Computed values

LiBaF3 (Pm-3m) by HSE06 => formation energy from the elements -3.63 eV per atom
C3N3Cl3 (C2/c) by r2SCAN+rVV10 => formation energy from the elements -0.05 eV per atom
Fe2(PO4)(OH) (P31m) by r2SCAN+U => maximum magnetic moment on an individual atom 3.46 μ_B, net magnetization 0.00 T, magnetic energy difference ΔE = E_other − EFM (lowest-energy other order) -13 meV per magnetic atom
Zn2SiTe4 (I-4) by HSEsol => theoretical energy gap 1.57 eV
Cu4In (I4/m) by r²SCAN => crystallographic density Dx 9.18 g/cm^3, energy relative to competing phases 38 meV atom⁻¹, cohesive energy 3.58 eV per atom, total density of states (TDOS) at EF 0.29 per eV per atom
Rb2AgFeCl6 (C2/m) by r2SCAN+rVV10 => V/N 25.4 Å3/atom
CsFeSeF (Ima2) by r²SCAN => V/N 26.7 Å3/atom
KAgF2 (P4/mmm) by r2SCAN+rVV10 => crystallographic density Dx 4.39 g/cm^3, cohesive energy 3.50 eV per atom
SiH3(NH2) (Cmc2_1) by r2SCAN+D4 => crystallographic density Dx 1.07 g/cm^3, energy relative to competing phases 130 meV atom⁻¹
KPd3Si (Pm-3m) by PBE => net magnetization 0.00 Bohr magnetons per atom
Ba3Ho4O9 (R32) by r²SCAN => V/N 16.8 Å3/atom; vs expt.: Ba3Ho4O9 (R3): volume 16.86 Å³/atom (diffraction)
V3As4O15 (Cm) by r2SCAN+U => net magnetization 0.00 Bohr magnetons per atom
NiSi2 (Fm-3m) by r2SCAN+rVV10 => V/N 12.9 Å3/atom; vs expt.: volume 13.17 Å³/atom (diffraction)
Eu2YBe2Si4 (P-3m1) by r²SCAN => V/N 19.3 Å3/atom
BaAu2Ge2 (I4/mmm) by r²SCAN => V/N 22.9 Å3/atom
CaBeF4 (P6_222) by PBE => net magnetization 0.00 Bohr magnetons per atom
quartz (SiO2) (P3_221) by r2SCAN+rVV10 => crystallographic density Dx 2.71 g/cm^3, cohesive energy 6.56 eV per atom; vs expt.: density 2.65 g/cm³ (β-quartz (low-temperature form, trigonal), 293 K), cohesive energy 446 kcal/mol, or 6.45 eV per atom (quartz, 298 K)
HBO2 (P212121) by r²SCAN => crystallographic density Dx 2.58 g/cm^3, energy relative to competing phases 40 meV atom⁻¹; vs expt.: HBO2 (metaborite, cubic, P-43n): density 2.47 g/cm³
melilite-type Sr2MgGe2O7 by r2SCANh => formation energy from the elements -2.62 eV per atom
CoCrO(PO4) (C2/c) by r2SCAN+U => maximum altermagnetic spin splitting 0.53 eV
SrGaSnH (P3m1) by r2SCANh => formation energy from the elements -0.57 eV per atom
Cs2HgPdCl6 (I4/mmm) by PBE => V/N 32.2 Å3/atom; vs expt.: volume 30.03 Å³/atom (diffraction)
Mn4Co3GaC (P4/nmm) by r²SCAN => maximum magnetic moment on an individual atom 2.96 μ_B, net magnetization 1.88 T, modulus of the electron spin polarization P(EF) 15 %, magnetic energy difference ΔE = E_other − EFM (lowest-energy other order) 35.6 meV per magnetic atom
α-UOF4 by HSE06 => theoretical direct band gap 4.78 eV